Mg₂GaSbN₄ in No. 31
functional: HSE06
theoretical band gap: 2.6 eV

BPSe₄ in No. 23
functional: r2SCAN+rVV10
theoretical band gap: 1.1 eV

B82-Zr₂Al in No. 194
functional: r2SCAN
theoretical band gap: 0.0 eV
observed: Zr2Al (phase not stated): band gap = 0 eV (metallic, no gap)

alpha-nickel(II) sulfide in No. 194
functional: HSE06
theoretical band gap: 2.2 eV
observed: band gap = 0.15 eV (hexagonal NiAs-type, low-temperature phase, single crystal, optical reflectivity)

Se₉S in No. 152
functional: HSE06
theoretical band gap: 1.7 eV

SnBrF in No. 19
functional: DD-r2SCANH with spin-orbit coupling
theoretical band gap: 4.8 eV

AlSi4C4N in R3m
functional: HSE06
theoretical band gap: 3.2 eV

vanadium monoxide (VO) in No. 194
functional: HSE06
theoretical band gap: 3.4 eV

La₃BiO₇ in No. 63
functional: HSE06
theoretical band gap: 2.9 eV

CdGeS in No. 31
functional: r2SCAN+rVV10
theoretical band gap: 0.6 eV

diamminecadmium chloride (Cd(NH₃)₂Cl₂) in No. 35
functional: HSE06
theoretical band gap: 5.1 eV

CaMgSn₂S₄ in No. 166
functional: r2SCAN+rVV10
theoretical band gap: 1.2 eV

KLiTe in No. 129
functional: HSE06
theoretical band gap: 3.3 eV

Cs₂ZnTe₂ in No. 72
functional: HSE06
theoretical band gap: 3.0 eV

ordered Mg₀.₃₇₅Cd₀.₆₂₅Se₂ in No. 148
functional: HSE06
theoretical band gap: 1.9 eV

BaLa₂Mn₄As₄O₂ in No. 139
functional: HSE06
theoretical band gap: 1.4 eV

Pd₃USe₄ in No. 223
functional: r2SCAN
theoretical band gap: 0.0 eV

Li2BaW2O8 in P21/c
functional: HSE06
theoretical band gap: 6.5 eV

KBO2 in R-3c
functional: DD-r2SCANH
theoretical band gap: 8.6 eV

HgCd3Se4 in P-43m
functional: HSE06
theoretical band gap: 1.1 eV

K₃Ta₃O₆(BO₃)₂ in No. 189
functional: HSE06
theoretical band gap: 4.2 eV
observed: band gap = 4.1 eV (powder, solid-state synthesis, later study)

Rb4CuCdSnSb in Pmma
functional: evGW0
theoretical band gap: 1.1 eV

ZrCuSiAs-type LaZnAsO
functional: HSE06
theoretical band gap: 1.4 eV
observed: band gap = 1.5 eV (tetragonal ZrCuSiAs-type, quoted from earlier work)

ScSe₂ in No. 12
functional: HSE06
theoretical band gap: 1.9 eV